First-principles data

PBEsol gives Sn3Ag2Se8 (space group C2/m, no. 12) a formation energy of -0.19 eV per atom.

PBEsol gives PdMnP(100) surface (space group P4/nmm, no. 129) (9.1-Å-thick slab) an electron work function of 4.53 eV.

LDA gives GaFe2Mn (space group Immm, no. 71) (remark: doubtful: it includes the strain energy of another functional's geometry) a formation energy of -0.04 eV per atom.

EV93 predicts that Re_Si (site 2 of 3) in orthorhombic BaSi2 (1-in-16 replacement) (remark: doubtful: the moment doesn't fit the electron count, so bands are partly filled on this k-mesh) has a computed gap between the highest occupied and lowest unoccupied levels of 0.000 eV.

HSE12s gives Co2Sc7S2(010) surface (space group Imm2, no. 44) (13.5-Å-thick slab) an electron work function of 3.66 eV.

HSE06 gives VMoIr6 (space group P-6m2) a formation energy of -0.50 eV per atom.

r2SCAN predicts that Cu5MgO8 (space group I-4m2, no. 119) (remark: not the ground state; doubtful: the cells may be in different spin or electronic states, so their differences needn't come from the stated change) has a N(E) within ~0.4 eV of EF of 0.262 states/eV per atom and a degree of spin polarisation around EF of 70.65 %.

LDA gives CuScSrTe3(010) surface (space group P21/m, no. 11) (6.3-Å-thick slab) an ionization potential (IP) of 4.58 eV.

HSE06 predicts that InAgTi(100) surface (space group C2/m, no. 12) (14.3-Å-thick slab) has a total magnetic moment per atom of 0.51 μB per atom.

LDA gives the (010) surface of BaZnIn (space group C2/m) (5.0 Å film) (remark: doubtful: it includes the strain energy of another functional's geometry) a surface formation energy of 0.85 J m⁻².

HSE06 gives the (11-20) surface of Hg3ZnTe4 (space group R3m) (11.3 Å film) an electron affinity of 4.12 eV.

r2SCAN+SOC predicts that Rh2Ir3(110) surface (space group I4/mmm, no. 139) (7.6-Å-thick slab) has a N(E) within ~0.2 eV of EF of 1.494 states/eV per atom.

TM predicts that Mg4Ag3Ga (space group P4/mmm) has a N(E) within ~0.4 eV of EF of 0.311 states/eV per atom.

r2SCAN+rVV10 gives Al_Cd (next to 1 S and 3 Te) in CdMgSTe (space group R3m, no. 160) (1-in-8 replacement) a computed widest band gap in the vicinity of the Fermi level of 1.306 eV and a computed gap between the highest occupied and lowest unoccupied levels of 0.000 eV.

HSE06 predicts that Hf_Ni in wolframite-type MoNiO4 (1-in-4 replacement) (remark: not the ground state; doubtful) has a computed widest band gap in the vicinity of the Fermi level of 1.674 eV, a computed gap between the highest occupied and lowest unoccupied levels of 0.641 eV, a total magnetic moment per cell of 4 Bohr magnetons and a maximum atom-resolved spin moment of 1.700 Bohr magnetons. Experimentally, undoped MoNiO4 (P2/c) has a band gap of 1.7 eV (polycrystal, 295 K, optical reflectance edge).

HSE06 gives the (10-11) surface of LaLuO3 (space group R-3) (9.6 Å film) a computed direct gap Eg,dir of 3.976 eV. Measurements on bulk LaLuO3 (perovskite, Pnma) find an optical gap of 5.6 eV.

HISS gives Bi4Pd3CaBa2 (space group P-4m2, no. 115) a N(E) within ~0.4 eV of EF of 0.396 states/eV per atom.

PET-OMat-S (machine-learned potential) gives Cu3Ni6RuCo5 (space group P31m, no. 157) a formation energy of 0.04 eV per atom.

PBEsol predicts that Co_Ni in NiRh3Ca2 (space group R-3m, no. 166) (1-in-4 replacement) has a N(E) within ~0.4 eV of EF of 1.021 states/eV per atom, a degree of spin polarisation around EF of -9.93 %, a total magnetic moment per cell of 1.363 Bohr magnetons and a maximum atom-resolved spin moment of 1.196 Bohr magnetons.

PBEsol+DMFT gives Zr substituting for W in V6WGe (space group Pm-3) (1 in 4) a maximum PM-phase persistent d-shell moment of 0.218 Bohr magnetons and a max. instantaneous d moment of 1.891 Bohr magnetons.

PBEsol gives ordered Ba0.5Sr0.25Ca0.25 (space group F-43m, no. 216) a N(E) within ~0.2 eV of EF of 1.558 states/eV per atom, a shear modulus (VRH average) of 6.82 GPa, a modulus of elasticity (Hill average) of 17.05 GPa, a C11 of 14.62 GPa, a C12 of 9.74 GPa and a C44 of 13.14 GPa.

r2SCAN gives Cd substituting for Pb (8-fold site) in Th5Pb4 (space group P63/mcm) (1 in 16) a N(E) within ~0.4 eV of EF of 0.793 states/eV per atom.

r2SCAN+rVV10 predicts that Cu_Zn (site 3 of 4) in Zn4Cd3O7 (space group Cm, no. 8) (1-in-12 replacement) has a total magnetic moment per cell of 1.08 Bohr magnetons and a maximum atom-resolved spin moment of 0.661 Bohr magnetons.

MACE-MPA-0 (machine-learned potential) gives SnGaIr2Ba(100) surface (space group P4/nmm, no. 129) (4.4-Å-thick slab) a surface formation energy of 0.73 J m⁻².

PBEsol gives Cu4Ni5Co(110) surface (space group P4/mmm, no. 123) (7.0-Å-thick slab) a total magnetic moment per atom of 0.42 μB per atom.

r2SCAN predicts that NiInF6 (space group R-3, no. 148) has a volume per atom of 12.8 Å^3/atom.

HSE06 gives SnMgPAs(010) surface (space group Cc, no. 9) (12.7-Å-thick slab) a mean nearest-neighbour (NN) spacing of 2.518 angstrom, a z_max − z_min of the slab's atomic positions of 11.20 angstrom and a shortest nearest-neighbor distance of 2.383 angstrom.

r2SCAN gives Ir3Nb2Mg (space group P4/mmm, no. 123) a formation energy of -0.55 eV per atom.

r2SCAN predicts that Ca_Mg (next to 2 Bi and 10 Mg) in BiMnMg14 (space group P-6m2, no. 187) (1-in-42 replacement) has a N(E) within ~0.4 eV of EF of 0.436 states/eV per atom, a degree of spin polarisation around EF of -15.42 %, a total magnetic moment per cell of 12.58 Bohr magnetons and a maximum atom-resolved spin moment of 4.400 Bohr magnetons.

PET-OMAD-S (machine-learned potential) predicts that the (11-20) surface of Sn2Ge3SeTe4 (space group R3m) (4.3 Å film) has a surface formation energy of 0.26 J m⁻².

MS-B86bl predicts that a neutral Zr-on-Y antisite in Mg6Y2Zr (space group P6/mmm) (27-atom cell, from the pure elements) (remark: doubtful: it includes the strain energy of another functional's geometry) has a formation enthalpy of 0.41 eV.

PET-OMAD-S (machine-learned potential) gives InGa4NAs4 (space group Cm) a lowest optical phonon frequency at Γ (imaginary shown as negative) of 47.67 1/cm.